Calculated properties

With GFN1-xTB (tight binding), we obtain for RuCo2NiSi8 (space group P4/mmm) (remark: doubtful: it relaxed to a cell whose proportions differ from the given one's by over 8%; without LO-TO splitting) a maximum zone-center phonon frequency (no LO-TO splitting) of 414 1/cm.
Calculations on PbSe (space group P63/mmc) with PET-OMAD-S (machine-learned potential) (remark: without LO-TO splitting) yield a maximum zone-center phonon frequency (no LO-TO splitting) of 136 1/cm.
Calculations on PtN2 (space group Pa-3) (+1.5% uniaxial strain along [001], other dimensions held) with DFT (PBEsol) (remark: without LO-TO splitting) yield a maximum zone-center phonon frequency (no LO-TO splitting) of 901 1/cm. In experiments on unstrained PtN2 (Pa-3), the highest zone-centre phonon is 891 cm⁻¹ (Raman).
With DFT (r2SCAN), we obtain for Pb₂HgSSe₂ (space group P3m1, trigonal) (on the lattice of Cd2HgSSe2) (remark: doubtful: a control may not isolate what it is meant to, or may not be quite as described; without LO-TO splitting) a maximum zone-center phonon frequency (no LO-TO splitting) of 245 1/cm.